Computed values

HSE06 predicts that a silicon atom occupying a nitrogen lattice site (Si_N) (site 4 of 5) in triclinic RbCN5O2 in P1 (substituted fraction x = 1/20) has a computed largest energy gap near the Fermi level of 2.084 eV, a computed HOMO-LUMO gap of 2.084 eV, a total magnetic moment per cell of 1 μB and a maximum local spin moment of 0.665 μB. GGA-PBEsol gives an aluminum atom occupying a titanium lattice site (Al_Ti) (3-fold site) in rhombohedral Ti8C5 in R-3m (substituted fraction x = 1/16) a DOS near EF (about ±0.4 eV) of 0.482 states/eV per atom. r²SCAN predicts that a (101)-oriented surface of tetragonal ZrNbN in P4/nmm (slab thickness = 9.1 Å) has a specific surface energy of 2.62 J m⁻². PET-MAD-S 1.6 (machine-learned potential) predicts that neutral iridium on the molybdenum site (Ir_Mo) (next to 3 Ir, 10 Mo and 1 Pt) in orthorhombic Mo12Ir2PtAl in Pmm2 (32-atom cell, chemical potentials of the pure elements) has a formation energy of 0.08 eV. r2SCAN+SOC predicts that trigonal Ta2NbWS8 in P3m1 has a DOS near EF (about ±0.4 eV) of 0.480 states/eV per atom. MACE-MPA-0 (machine-learned potential) predicts that CuNi3Al6 in Amm2 has an average volume per atom of 12.9 Å3/atom. GGA-PBEsol predicts that Sc substituting for Zr in ZrCu2Sn in P63/mmc (1 in 8) has a DOS near EF (about ±0.4 eV) of 0.223 states/eV per atom. GGA-PBEsol predicts that a (100)-oriented surface of tetragonal Cu3SbTe4 in I-42m (slab thickness = 12.1 Å) (remark: doubtful: the average over energy may be far from the value at the Fermi level itself, and can even change the other way) has a DOS near EF (about ±0.2 eV) of 0.412 states/eV per atom. r²SCAN predicts that a (11-20)-oriented surface of trigonal SrCuO6I in P312 (slab thickness = 7.7 Å) has an E_vac − EF of 6.07 eV. HSE06 gives Hf substituting for Ti in TiRhCuSn in F-43m (1 in 8) (remark: doubtful: it includes the strain energy of another functional's geometry) a substitution energy E_sub of -0.17 eV. HSE06 gives an arsenic atom occupying a sulfur lattice site (As_S) in hexagonal Ti4C2SSe in P-6m2 (substituted fraction x = 1/4) a DOS near EF (about ±0.4 eV) of 0.211 states/eV per atom. LDA predicts that CaMgAgGaSe4 in I-4 has an enthalpy of formation of -0.91 eV per atom. GGA-PBEsol gives hexagonal Cu12Al3Sn in P-6m2 (remark: doubtful) a ΔH_mix relative to Cu3Sn (P63/mmc) and Cu3Al (P63/mmc) of 13.86 meV/atom. r²SCAN gives orthorhombic Y5SbBi4 in Immm a DOS near EF (about ±0.2 eV) of 0.115 states/eV per atom. HSE06 predicts that tetragonal ordered Ga0.2Al0.8As in I-4m2 has an average volume per atom of 22.9 Å3/atom. r²SCAN gives cubic NaBa4Ta3O12 in Im-3m an enthalpy of formation of -3.18 eV per atom. r2SCAN+rVV10+SOC predicts that the (010) surface of AgSbSe in Pnma (10.7 Å film) (remark: doubtful: it includes the strain energy of another functional's geometry) has a specific surface energy of 0.47 J m⁻². MACE-MPA-0 (machine-learned potential) gives MgCdZn2Se3S in Cm an enthalpy of formation of -0.84 eV per atom. r2SCAN+D3(BJ)-ATM gives hexagonal hafnium disilicide (HfSi2) in P6_222 an average volume per atom of 15.8 Å3/atom. Measurements on HfSi2 (Cmcm) find a volume of 16.23 Å³/atom (diffraction). HSE06 predicts that a (100)-oriented surface of monoclinic ZrNbNiSi2 in C2/m (slab thickness = 8.7 Å) has an E_vac − EF of 3.74 eV. B3LYP gives monoclinic Bi3SbSeTe5 in Pm a computed Eg of 0.99 eV. r²SCAN predicts that tetragonal MgSc3Pd2 in P4/mmm has a DOS near EF (about ±0.2 eV) of 0.713 states/eV per atom. GGA-PBEsol gives tetragonal RhAgCu5Ta in P4/mmm (remark: doubtful: the cells may differ in a second way, such as a distortion that only some of them made, so their differences needn't come from the stated change) a DOS near EF (about ±0.4 eV) of 0.687 states/eV per atom. optB88-vdW predicts that Cd substituting for Ge in Hf4Co7Ge6 in Im-3m (1 in 12) (remark: doubtful: it includes the strain energy of another functional's geometry) has a substitution energy E_sub of 1.61 eV.